Q: What does DFT-r2SCAN give for pyrochlore La<sub>2</sub>O<sub>7</sub>Ti<sub>2</sub> (under biaxial strain of +1% in the (110) plane)?
A: The average volume per atom is 13 Å³/atom.
Measurements on unstrained La2O7Ti2 (P21) find a volume of 12.65 Å³/atom (diffraction).

Task: estimate the DFT-PBE result for Lu<sub>2</sub>O<sub>6</sub>ScTi in I4/m, tetragonal.
Answer: crystal density 7.528 g/cm3, average nearest-neighbor distance 2.056 Å, cell parameter a 5.492 Å, length of lattice vector c 7.881 Å and average distance from the Lu site to its 8 nearest neighbors 2.549 Å

Task: estimate the DFT-HSE06 result for Sc4HfGeSi2O14 in Cm (on the lattice of In4HfGeSi2O14).
Answer: calculated minimum direct band gap 6.157 eV

Q: What does MACE-MPA-0 (machine-learned potential) give for Al<sub>5</sub>Co in P4/mmm, tetragonal?
A: The Voigt–Reuss–Hill shear modulus is 37.80 GPa, the polycrystalline Young's modulus (Hill) is 100.5 GPa, the single-crystal elastic constant C11 is 162.4 GPa, the single-crystal elastic constant C12 is 70.81 GPa, the single-crystal elastic constant C13 is 74.30 GPa and the single-crystal elastic constant C33 is 128.0 GPa.

Task: estimate the DFT-PBEsol result for Al<sub>2</sub>Ga<sub>4</sub>N<sub>3</sub>PSb<sub>2</sub> in Pm, monoclinic (+2.4% strain applied along the [001] axis).
Answer: average volume per atom 18 Å³/atom

Task: estimate the SevenNet-l3i5 (machine-learned potential) result for Cr<sub>2</sub>MgO<sub>4</sub> in Cmc2<sub>1</sub>, orthorhombic.
Answer: average volume per atom 10 Å³/atom
Measurements on Cr2MgO4 (Fd-3m) find a volume of 10.32 Å³/atom (293 K, diffraction).

Task: estimate the DFT (LDA) result for CuMgZn in Imma, orthorhombic (+3.6% [100] uniaxial strain, lateral dimensions fixed) (remark: doubtful).
Answer: strain-induced change in total energy 9.155 meV per atom and axial stress under uniaxial loading (tensile positive) 6.079 GPa

Task: estimate the SCAN result for RuNi2Ge in Fm-3m (on the lattice of RuNi2Sn).
Answer: magnetic moment 0.6 Bohr magnetons per atom

Q: What does DFT (LDA) give for Ga<sub>2</sub>Ge<sub>2</sub>Te<sub>5</sub> in P-3m1, trigonal ((0001) in-plane biaxial strain of +2.4%, no out-of-plane cell relaxation) (remark: doubtful)?
A: The DOS within ~0.2 eV of E<sub>F</sub> is 0.357 states/eV per atom and the strain-induced change in total energy is 10.10 meV per atom.

Task: estimate the non-SCC DFTB+LJ (tight binding) result for an isolated sheet of MoS<sub>2</sub> (uniaxially strained by +0.5% along a shortest lattice vector).
Answer: frequency of the lowest Γ-point optical mode (negative values denote imaginary frequencies) 479.5 1/cm

Q: What does DFT-PBEsol give for LaLuO<sub>3</sub> in Pnma, orthorhombic?
A: The average volume per atom is 14 Å³/atom.

Q: What does DFT-PBE give for TaGe in Fm-3m (on the lattice of HfGe)?
A: The DOS within ~0.2 eV of E<sub>F</sub> is 0.674 states/eV per atom, the Voigt–Reuss–Hill shear modulus is 46.89 GPa, the polycrystalline Young's modulus (Hill) is 120.6 GPa, the single-crystal elastic constant C11 is 224.9 GPa, the single-crystal elastic constant C12 is 28.78 GPa and the single-crystal elastic constant C44 is 27.19 GPa.

Q: What does PET-MAD-S 1.6 (machine-learned potential) give for CuInSe<sub>2</sub> in P3m1, trigonal (under biaxial strain of +1% in the (0001) plane)?
A: The frequency of the lowest Γ-point optical mode (negative values denote imaginary frequencies) is 33.57 1/cm.

Task: estimate the PBE+D3(BJ) result for S<sub>7</sub>SeW<sub>4</sub> in Cm, monoclinic (under biaxial strain of -1.6% in the (100) plane) (remark: doubtful).
Answer: effective mass of electrons 0.46 mₑ

Task: estimate the DFT-PBEsol result for ZrTi4N5 in R-3m (-1% uniaxial strain along [0001]).
Answer: strain averaged over the two transverse directions 0.291 %

Q: What does r²SCAN+rVV10 give for B2NP in P-6m2?
A: The calculated band gap is 0.5 eV.